Ca$_{2}$Cl$_{2}$FH in P-4m2, no. 115 | optPBE-vdW | second-order elastic constant C$_{13}$ 39.17 GPa | second-order elastic constant C$_{33}$ 52.19 GPa | second-order elastic constant C$_{44}$ 32.65 GPa | Poisson's ratio (Hill) 0.272 | longitudinal wave speed c$_{L}$ in a polycrystal 5.561 km s⁻¹ | transverse elastic wave velocity in the polycrystal 3.110 km s⁻¹
COScY in P6$_{3}$mc, no. 186 | hybrid DFT (HSE06) | second-order elastic constant C$_{13}$ 95.82 GPa | second-order elastic constant C$_{33}$ 246.1 GPa | second-order elastic constant C$_{44}$ 66.98 GPa | Poisson's ratio (Hill) 0.286 | longitudinal wave speed c$_{L}$ in a polycrystal 7.361 km s⁻¹ | transverse elastic wave velocity in the polycrystal 4.029 km s⁻¹
Ag$_{3}$SSe$_{3}$Ta in R3m, no. 160 | rev-vdW-DF2 | second-order elastic constant C$_{13}$ 18.27 GPa | second-order elastic constant C$_{33}$ 32.18 GPa | second-order elastic constant C$_{44}$ 13.65 GPa | Poisson's ratio (Hill) 0.318 | longitudinal wave speed c$_{L}$ in a polycrystal 2.481 km s⁻¹ | transverse elastic wave velocity in the polycrystal 1.281 km s⁻¹
Al2CS in P-4m2 | DFT-PBEsol | second-order elastic constant C$_{13}$ 82.43 GPa | second-order elastic constant C$_{33}$ 188.6 GPa | second-order elastic constant C$_{44}$ 82.59 GPa | Poisson's ratio (Hill) 0.262 | longitudinal wave speed c$_{L}$ in a polycrystal 8.780 km s⁻¹ | transverse elastic wave velocity in the polycrystal 4.984 km s⁻¹
Ge7S5SeTe in R3m | DFT (r2SCAN) (remark: doubtful: it relaxed to a cell whose proportions differ from the given one's by over 8%) | second-order elastic constant C$_{13}$ 23.96 GPa | second-order elastic constant C$_{33}$ 20.60 GPa | second-order elastic constant C$_{44}$ 30.25 GPa | Poisson's ratio (Hill) 0.231 | longitudinal wave speed c$_{L}$ in a polycrystal 3.555 km s⁻¹ | transverse elastic wave velocity in the polycrystal 2.103 km s⁻¹
BeS$_{4}$SeZn$_{4}$ in R3m, no. 160 | DFT-PBEsol | second-order elastic constant C$_{13}$ 46.07 GPa | second-order elastic constant C$_{33}$ 157.2 GPa | second-order elastic constant C$_{44}$ 30.03 GPa | Poisson's ratio (Hill) 0.304 | longitudinal wave speed c$_{L}$ in a polycrystal 5.441 km s⁻¹ | transverse elastic wave velocity in the polycrystal 2.888 km s⁻¹
NiAs-type IrSn in P63/mmc | DFT-PBEsol | second-order elastic constant C$_{13}$ 140.5 GPa | second-order elastic constant C$_{33}$ 312.3 GPa | second-order elastic constant C$_{44}$ 108.7 GPa | Poisson's ratio (Hill) 0.347 | longitudinal wave speed c$_{L}$ in a polycrystal 4.347 km s⁻¹ | transverse elastic wave velocity in the polycrystal 2.105 km s⁻¹
AsLaScTe in R3m, no. 160 | DFT-PBEsol | second-order elastic constant C$_{13}$ 52.40 GPa | second-order elastic constant C$_{33}$ 132.5 GPa | second-order elastic constant C$_{44}$ 58.70 GPa | polarization-averaged intraband plasma energy 2.766 eV | ħω_p,ab 3.175 eV | ω$_{p}$ ∥ c 1.669 eV
Al$_{3}$B$_{2}$P$_{5}$ in R3m, no. 160 | DFT-PBEsol | second-order elastic constant C$_{13}$ 54.38 GPa | second-order elastic constant C$_{33}$ 255.3 GPa | second-order elastic constant C$_{44}$ 49.62 GPa | Poisson's ratio (Hill) 0.253 | empirical Vickers hardness estimate 9.078 GPa | longitudinal wave speed c$_{L}$ in a polycrystal 8.453 km s⁻¹
BiCl$_{6}$In in P312, no. 149 | rVV10 | second-order elastic constant C$_{13}$ 3.78 GPa | second-order elastic constant C$_{33}$ 19.63 GPa | second-order elastic constant C$_{44}$ 3.11 GPa | Poisson's ratio (Hill) 0.316
CsHgNaS$_{2}$ in I-4m2, no. 119 | DFT-PBEsol | second-order elastic constant C$_{13}$ 13.28 GPa | second-order elastic constant C$_{33}$ 33.17 GPa | second-order elastic constant C$_{44}$ 8.68 GPa | Poisson's ratio (Hill) 0.272 | longitudinal wave speed c$_{L}$ in a polycrystal 2.818 km s⁻¹ | transverse elastic wave velocity in the polycrystal 1.576 km s⁻¹
AgCuS$_{4}$SiZn in I-4, no. 82 | DFT-PBEsol | second-order elastic constant C$_{13}$ 70.68 GPa | second-order elastic constant C$_{33}$ 108.5 GPa | second-order elastic constant C$_{44}$ 37.86 GPa | Poisson's ratio (Hill) 0.346 | longitudinal wave speed c$_{L}$ in a polycrystal 5.273 km s⁻¹ | transverse elastic wave velocity in the polycrystal 2.559 km s⁻¹
Pb$_{2}$Se$_{3}$Sr in P-3m1, no. 164 | DFT-PBEsol | second-order elastic constant C$_{13}$ 39.69 GPa | second-order elastic constant C$_{33}$ 75.22 GPa | second-order elastic constant C$_{44}$ 43.43 GPa | Poisson's ratio (Hill) 0.266 | longitudinal wave speed c$_{L}$ in a polycrystal 3.547 km s⁻¹ | transverse elastic wave velocity in the polycrystal 2.004 km s⁻¹
In3Ga2Al2N7 in I-4m2 | DFT-PBEsol | second-order elastic constant C$_{13}$ 137.0 GPa | second-order elastic constant C$_{33}$ 224.0 GPa | second-order elastic constant C$_{44}$ 107.1 GPa | Poisson's ratio (Hill) 0.297 | empirical Vickers hardness estimate 11.83 GPa | longitudinal wave speed c$_{L}$ in a polycrystal 6.758 km s⁻¹
trigonal BaSi2 in P-3m1 | DFT-PBEsol | second-order elastic constant C$_{13}$ 34.34 GPa | second-order elastic constant C$_{33}$ 79.48 GPa | second-order elastic constant C$_{44}$ 53.79 GPa | Poisson's ratio (Hill) 0.220 | longitudinal wave speed c$_{L}$ in a polycrystal 5.030 km s⁻¹ | transverse elastic wave velocity in the polycrystal 3.013 km s⁻¹; vs expt.: BaSi2 (Pnma): longitudinal speed of sound = 4.1 km/s (measured sound velocity)
CsNaMg2As2 in P4mm | DFT-PBEsol | second-order elastic constant C$_{13}$ 11.87 GPa | second-order elastic constant C$_{33}$ 24.86 GPa | second-order elastic constant C$_{44}$ 4.81 GPa | Poisson's ratio (Hill) 0.276 | longitudinal wave speed c$_{L}$ in a polycrystal 3.257 km s⁻¹ | transverse elastic wave velocity in the polycrystal 1.813 km s⁻¹